Calculated properties

- Sr₅Zn₆ (space group Cmmm): r²SCAN compression modulus 28 GPa
- Mg₄Pd₇Ga₆ (space group Im-3m): r²SCAN ΔEf -0.6 eV atom⁻¹
- Y₄Pt₃Zn (space group Pmm2): r²SCAN modulus of rigidity 30.9 GPa, elastic modulus (E) 83.8 GPa, ν 0.35, mass density 9.32 g/cc, modulus of hydrostatic compression 95.6 GPa, universal anisotropy 0.42
- CsTaOCl₄ (space group C2): r2SCAN+rVV10 nearest-neighbour Ta–O distance 1.81 Å, nearest-neighbour Ta–Cl distance 2.37 Å, nearest-neighbour Cs–Cl distance 3.40 Å
- Ag2SnF6 (space group P42/mnm): r²SCAN conduction-band effective mass 0.51 m0
- orthorhombic platinum monogermanide: r²SCAN (remark: metallic, and in good metals electrons carry most of the heat) electron thermal conductivity ke at room temperature (WF law) 33 W/mK, Pugh ratio (K/G) 2.55, longitudinal speed of sound 4.25 km/s, transverse elastic wave velocity vt 2.16 km/s, mean sound speed 2.42 km/s, Debye characteristic temperature 283 K, amorphous limit of the lattice thermal conductivity 0.74 W/mK [experiment: Debye temperature 274 K (orthorhombic MnP-type, ceramic, calorimetric, low-temperature specific heat fit below 6 K)]
- Mg₄Au₅Sn (space group P4/mmm): r²SCAN number of electrons in occupied 5d states per Au atom 9.8, EF-referenced center of mass of the occupied Au 5d partial DOS -5.03 eV, number of electrons in occupied 5s states per Sn atom 1.8, EF-referenced center of mass of the occupied Sn 5s partial DOS -6.85 eV, number of electrons in occupied 5p states per Sn atom 2.8, EF-referenced center of mass of the occupied Sn 5p partial DOS -3.88 eV
- CsKAu4P2 (space group I-4m2): HSE06 calculated direct band gap 1.24 eV, calculated band gap including spin-orbit coupling 1.08 eV, calculated smallest same-k valence-to-conduction gap with SOC 1.08 eV